Simulation summary

| crystal | space group | system | experimental value | theory | remark | result |
|---|---|---|---|---|---|---|
| rock-salt scandium nitride | Fm-3m | (001)-plane biaxial strain: +1% | ScN (Fm-3m): highest zone-centre phonon = 340.7 cm⁻¹ (film, spectroscopic ellipsometry) | MACE-MPA-0 (machine-learned potential) | without LO-TO splitting | ω_max(Γ) 300 cm^-1 |
| PuAsTe | P4/nmm | - | - | SevenNet-l3i5 (machine-learned potential) | doubtful: it relaxed to a cell whose proportions differ from the given one's by over 8% | isotropic shear modulus μ (Hill approximation) 29.04 GPa; Young's modulus (Voigt–Reuss–Hill average) 76.39 GPa; C11 111.4 GPa; C12 67.54 GPa; C13 36.82 GPa; C33 117.4 GPa |
| Y2TaAs3O | Immm | - | - | SevenNet-0 (machine-learned potential) | - | isotropic shear modulus μ (Hill approximation) 29.12 GPa; Young's modulus (Voigt–Reuss–Hill average) 79.07 GPa; Voigt-Reuss-Hill Poisson ratio ν_VRH 0.358; polycrystalline longitudinal sound velocity 4.477 km s⁻¹; polycrystalline shear wave velocity 2.107 km s⁻¹; θ_D from elastic constants 253.2 K |
| SrLaZn2Si2 | P-3m1 | +2.25% biaxial strain in the (0001) plane | - | r2SCAN | - | a 4.330 Å; c lattice constant 8.818 Å; ρ_calc 4.795 g/cc; ⟨d_NN⟩ 2.773 Å; minimum distance from Zn to its nearest neighbors 2.500 Å; maximum first-shell Zn–neighbour separation r_max 2.500 Å |
| VSn4S10 | P-3m1 | - | - | rVV10 | - | density of electronic states g(E) within roughly 0.4 eV on either side of the Fermi level 0.225 states/eV per atom; spin polarisation in the vicinity of the Fermi level 79.65 %; highest spin magnetic moment among all atomic sites 1.288 μ_B |
| Cu9In4 | P-43m | at 2.5 GPa | - | PET-OMAD-S (machine-learned potential) | - | volume per atom 14.0 Å^3/atom |
| Mo4SnSTe9 | Cm | - | - | PET-OMat-S (machine-learned potential) | doubtful: it includes the strain energy of another functional's geometry | formation energy -0.22 eV atom⁻¹ |
| TiPd2In | P4/mmm | - | - | HSE06 | - | density of electronic states g(E) within roughly 0.2 eV on either side of the Fermi level 0.329 states/eV per atom; Fermi-surface average of v_F 5.132 10⁵ m/s; isotropic shear modulus μ (Hill approximation) 49.49 GPa; Young's modulus (Voigt–Reuss–Hill average) 132.9 GPa; C11 200.7 GPa; C12 130.3 GPa |
| Ba2HfBiO6 | R-3 | - | - | r2SCAN | - | volume per atom 15.6 Å^3/atom |
| NaBe4As3 | P4/mmm | - | - | LDA | doubtful: the gap is so narrow that the bands may be crossed or inverted | calculated band gap E_g 0.02 eV |
| TiBi2FeO6 | R3 | - | - | MACE-MPA-0 (machine-learned potential) | - | volume per atom 13.3 Å^3/atom |
| Ge4SPoTe2 | Fmm2 | +0.8% biaxial strain in the (001) plane | - | PBEsol | - | volume per atom 25.8 Å^3/atom |
| pseudocubic cadmium indium selenide | - | using the MgIn2Se4 cell parameters | unstrained CdIn2Se4 (P-42m): band gap = 1.55 eV (photocurrent spectral response in a photoelectrochemical cell) | B3LYP | - | calculated band gap E_g 1.94 eV |
| CaScTl6 | P4/mmm | - | - | vdW-DF-C09 | - | calculated band gap E_g 0.00 eV |
| LaPt5 | P6/mmm | - | volume = 18.42 Å³/atom (diffraction) | PET-OMat-S (machine-learned potential) | - | volume per atom 19.0 Å^3/atom |
| Pt4PdNi | Cmmm | - | - | r2SCAN | - | volume per atom 14.9 Å^3/atom |